Computed values

CuFeCl4 (space group Cmmm) by PBEsol => volume per atom 20.0 Å^3/atom
tetragonal PbHgSSe (space group P4/mmm) by PBEsol => lowest zone-center optical phonon frequency (negative if imaginary) -30.64 cm^-1
triclinic TiSi2GeO8 (space group P-1) by GW (G₀W₀@PBE) => computed Eg (direct) 3.844 eV
orthorhombic La2Ru6InSi3 (lanthanum ruthenium indium silicide) (space group Pmm2) by PBE (remark: doubtful: it includes the strain energy of another functional's geometry) => E_f -0.37 eV/atom
cubic Hf4Sn3Ge (hafnium tin germanide) (space group P-43m) by r2SCAN => E_f 0.59 eV/atom
orthorhombic MnNiF4 (manganese nickel fluoride) (space group Cmmm), -2.4% [100] uniaxial strain, lateral dimensions fixed by PBE+U => maximum local spin moment 4.682 Bohr magnetons
tetragonal LaCo2GeSi (space group I4mm), -2.25% isotropic strain within the (110) plane by SCAN => electronic DOS in a window of about ±0.2 eV centered on the Fermi energy 0.710 states/eV per atom
rhombohedral Sn2Ge3Se3Te2 (space group R3m) by PBEsol (remark: doubtful: the gap is so narrow that the bands may be inverted) => electron effective mass 0.10 mₑ
orthorhombic BaTiO2S (space group Pmm2) by PBE (remark: doubtful) => electron effective mass 0.52 mₑ
SnGeO4 (space group P-3m1), +1% biaxial strain in the (0001) plane by LDA => volume per atom 12.1 Å^3/atom
orthorhombic AlB2N3 (space group Fmm2) by rVV10 => electron effective mass 0.65 mₑ
rhombohedral Fe-Co-Ni compound Fe2CoNi (space group R3m) by PET-OMat-S (machine-learned potential) => elastic stiffness coefficient c11 221.2 GPa, elastic stiffness coefficient c12 129.9 GPa, elastic stiffness coefficient c13 65.06 GPa, elastic stiffness coefficient c33 235.4 GPa, elastic stiffness coefficient c44 -29.15 GPa
trigonal Ti4Cr2CN (space group P-3m1) by PBE => volume per atom 12.9 Å^3/atom
beta-brass (CuZn) (space group Pm-3m) by PBE => electronic DOS in a window of about ±0.2 eV centered on the Fermi energy 0.253 states/eV per atom, average vF 13.44 10⁵ m/s, Drude plasma energy ħω_p averaged over directions 9.585 eV, bulk resistivity × MFP, directional mean 7.262 10⁻¹⁶ Ω m²
IrCoAl2 (space group P4/mmm) by PBE => electronic DOS in a window of about ±0.2 eV centered on the Fermi energy 0.274 states/eV per atom, average vF 4.651 10⁵ m/s, spin polarisation near the Fermi level 29.25 %, maximum local spin moment 0.364 Bohr magnetons
W2Mo2S3Te5 (space group Pm) by rev-vdW-DF2 (remark: doubtful: the gap is so narrow that the bands may be inverted) => electron effective mass 0.55 mₑ
half-Heusler HoPtSb by PBEsol => electronic DOS in a window of about ±0.2 eV centered on the Fermi energy 2.111 states/eV per atom, average vF 0.857 10⁵ m/s, spin polarisation near the Fermi level -89.36 %, maximum local spin moment 3.645 Bohr magnetons
Ga3P2As (space group P3m1) by GW (G₀W₀@LDA) => computed Eg (direct) 1.681 eV
SrInGe (space group Pnma) by PBEsol => longest Sr–neighbour distance in the first coordination sphere 3.778 angstrom
cubic ScN by LDA => volume per atom 10.9 Å^3/atom; vs measured: volume 10.94 Å³/atom (diffraction)
rhombohedral In2Ga3NAs4 (space group R3m) by PBEsol => a 3.976 angstrom, lattice constant c 49.28 angstrom, calculated density 5.555 g/cm³, mean distance to the closest neighbouring atom 2.364 angstrom
trigonal HfZrO2 (hafnium zirconium oxide) (space group P321) by LAK => electronic DOS in a window of about ±0.4 eV centered on the Fermi energy 0.022 states/eV per atom
L10 CoPt by PBE => electronic DOS in a window of about ±0.2 eV centered on the Fermi energy 1.080 states/eV per atom, average vF 3.956 10⁵ m/s, spin polarisation near the Fermi level -63.64 %, maximum local spin moment 1.936 Bohr magnetons; vs measured: ordered moment 1.7 μB (for Co, on a powder)
MnFeCoNi5 (space group Pmm2), +1% biaxial strain in the (001) plane by MACE-MPA-0 (machine-learned potential) => volume per atom 11.4 Å^3/atom
3R-WS2 by PBE+D3(BJ) => elastic stiffness coefficient c33 60.34 GPa, elastic stiffness coefficient c44 22.49 GPa, ν_VRH 0.203
tetragonal TiTaO4 (titanium tantalum oxide) (space group P-4m2) by PBEsol (remark: doubtful: it includes the strain energy of another functional's geometry) => E_f -2.76 eV/atom
monoclinic YSc2AlN4 (yttrium scandium aluminum nitride) (space group Cm) by PBEsol => E_f -1.74 eV/atom
monoclinic P4S3Se3 (space group Cm), (001) plane strained biaxially by +2.4%, remaining dimensions unchanged by RPBE+D3 => electronic DOS in a window of about ±0.2 eV centered on the Fermi energy 0.126 states/eV per atom
hexagonal Co2CO (space group P-6m2) by WC => electronic DOS in a window of about ±0.2 eV centered on the Fermi energy 0.981 states/eV per atom, average vF 1.618 10⁵ m/s, spin polarisation near the Fermi level -84.36 %, maximum local spin moment 0.976 Bohr magnetons
rock-salt SnTe (space group Fm-3m) by PET-OMAD-S (machine-learned potential) => G_VRH 21.71 GPa, Hill Young's modulus EH 55.84 GPa, elastic stiffness coefficient c11 123.8 GPa, elastic stiffness coefficient c12 3.43 GPa, elastic stiffness coefficient c44 9.16 GPa, ν_VRH 0.286; vs measured: shear modulus 19.7 GPa (ultrasonic pulse echo), Young's modulus 51.2 GPa (ultrasonic pulse echo), C11 112.5 GPa (298 K), C12 7.5 GPa (298 K), C44 9.69 GPa (298 K), Poisson's ratio 0.267 (isotropic average of measured elastic constants)
Ge4S2SeTe (space group Pm) by LDA => hole conductivity effective mass (directional harmonic mean) 0.752 mₑ
Li6SnWS8 (space group P-42m) by PBE (remark: without LO-TO splitting) => highest optical phonon frequency at Γ 472 cm^-1